First-principles data

At the r²SCAN+rVV10 level, orthorhombic SiS$_{2}$ [Ibam] shows a frequency of the highest optical mode at q = 0 neglecting LO–TO splitting of 623 cm-1, a frequency of the most intense Raman mode in the 120–400 cm⁻¹ range of 144 cm-1, a differential Raman cross-section per unit volume of the most intense peak between 120 and 400 cm⁻¹ of 283.4 10⁻⁹ per cm and steradian, a combined scattering efficiency of all Raman peaks from 120 to 400 cm⁻¹ (longitudinal optical phonons omitted) of 524.5 10⁻⁹ per cm and steradian and a Raman area ratio A$_{peak}$/A$_{total}$ (strongest peak within 120–400 cm⁻¹ over full spectrum) of 22 %. In experiments on it, the highest zone-centre phonon is 630 cm⁻¹ (bulk chain structure of edge-sharing tetrahedra, Raman).

According to the Bethe-Salpeter equation (on r²SCAN's bands), B1 F4 H1 Zn1 [C2/c] has a lowest singlet exciton binding energy from the Bethe–Salpeter equation of 1.929 eV, an E(first non-dark singlet) − E(S$_{1}$) of 450 meV and an E(S$_{1}$) − E(T$_{1}$) of 1172.1 meV.

According to r²SCAN+rVV10, C3 Y5 [R$\bar{3}$m] has a heat of formation of -0.43 eV atom⁻¹.

According to r2SCAN, Cs1 Ga1 Se2 [C2/c] has an average volume per atom of 35.0 Å³/atom.

According to PET-OMat, Mg1 Yb3 [Pm$\bar{3}$m] has an isochore slope dP/dT at 300 K computed with a machine-learned force field of 1.71 MPa/K.

According to r2SCAN, ZrO2 [P42/nmc] has an electron density-of-states effective mass of 1.00 m_e, a lightest principal electron mass of 0.68 m_e, a maximum directional electron effective mass of 2.35 m_e, an energy separation to the next conduction band at the CBM of 0.50 eV, a density of states effective mass of holes m$_{dh}$ of 8.02 m_e and an effective hole mass m$_{h}$* along the direction of smallest mass of 0.89 m_e.

At the r2SCAN level, Ge4 La1 Na1 [P$\bar{3}$m1] shows a D$_{calc}$ of 5.16 g/cm^3, a decomposition energy (negative if stable) of 7 meV/atom, an energy of cohesion of 3.86 eV atom⁻¹ and a N(E$_{F}$) of 0.08 per eV per atom.

At the r²SCAN+rVV10 level, Cl3 Sn1 [R$\bar{3}$] shows a heat of formation of -1.18 eV atom⁻¹.

At the r²SCAN+rVV10 level, As2 Cs2 Si1 [Ibam] shows a calculated smallest valence-to-conduction band separation at the same k-point of 1.78 eV.

According to r²SCAN+rVV10, YZnAsO [P4/nmm] has a net spin moment of 0.00 Bohr magnetons per atom.

According to HSE06, La2 O12 W3 [Pbcn] has a calculated electronic band gap of 6.21 eV.

At the r2SCAN level, Cs2 P2 Pt1 [Pmma] shows a net spin moment of 0.00 Bohr magnetons per atom.

According to optB86b-vdW, Br4 Li1 O2 Os2 [Cm] has an average volume per atom of 19.9 Å³/atom.

At the HSE06 level, Ga1 H2 N1 [P$\bar{3}$m1] shows a calculated smallest valence-to-conduction band separation at the same k-point of 4.56 eV.

According to r²SCAN+rVV10, MgSbSe2I [C2/m] has an ε$_{s}$ of 23.5.

At the HSE06 level, Ag2 Au1 Cu1 I4 [I$\bar{4}$] shows a calculated electronic band gap of 1.94 eV.

At the r2SCAN level, Cu2 Ho2 Rh1 [P4/mbm] shows a heat of formation of -0.37 eV atom⁻¹.

According to r2SCAN, Zr4GeP3 [Pm-3m] has an average volume per atom of 19.0 Å³/atom.

According to r2SCAN, alpha-GaO(OH) has an average volume per atom of 8.8 Å³/atom. Measurements on GaO(OH) (Pnma) find a volume of 8.21 Å³/atom (303 K, diffraction).

At the r2SCAN level, Cl6 Na3 Tb1 [R3] shows a D$_{calc}$ of 2.80 g/cm^3 and a decomposition energy (negative if stable) of -4 meV/atom.

According to PBEsol, B1 Li2 Pt2 [P4/mbm] has a heat of formation of -0.56 eV atom⁻¹.

At the r2SCAN level, In1 Pb1 [I4$_{1}$/amd] shows a D$_{calc}$ of 9.23 g/cm^3, an energy of cohesion of 2.59 eV atom⁻¹ and a N(E$_{F}$) of 0.46 per eV per atom.

At the DD-r²SCANH with spin-orbit coupling level, Nb2 O1 Rb2 Se5 [P2$_{1}$] shows a calculated electronic band gap of 2.04 eV.

At the r2SCAN level, Ca3 N1 Pb1 [Pnma] shows an average volume per atom of 24.6 Å³/atom.

According to r²SCAN+rVV10, averaged at 300 K, Cl2 Nb1 O4 Sb1 [Pm] has a mean hole effective mass m$_{h}$* of 1.76 m_e.

According to HSE06, Al1 Cl6 Li3 [R3] has an average volume per atom of 25.4 Å³/atom.

According to r²SCAN+rVV10, Bi1 Sb2 Sc1 [R$\bar{3}$m] has a heat of formation of -0.43 eV atom⁻¹.

According to DD-r²SCANH with spin-orbit coupling, Bi1 I1 Mg1 Se2 [C2/m] has a calculated electronic band gap of 2.01 eV.

According to PBEsol, ZrCuSn [P63mc] has a ρ$_{ph}$(300 K) along the most conductive axis of 23.06 μΩ·cm, an electrical resistivity anisotropy ratio (max/min) of 4.90, a phonon-limited electrical resistivity at 77 K from the Ziman formula of 8.61 μΩ·cm, a phonon-limited (1/ρ)(dρ/dT) at T = 300 K of 0.35 % per K, a Drude transport lifetime τ$_{tr}$ at T = 300 K of 13.0 fs and a PBEsol plasma energy of 2.77 eV.

According to PBEsol, Cu2 Te12 Zr5 [P$\bar{3}$m1] has a heat of formation of -0.68 eV atom⁻¹.

According to r2SCAN, Ti2SiN [P63/mmc] has a bulk resistivity at room temperature of 13.0 μΩ·cm.

At the PBEsol level, Nd2Ti2O7 [P21] shows an average volume per atom of 12.2 Å³/atom. Experimentally, it has a volume of 12.26 Å³/atom (293 K, diffraction).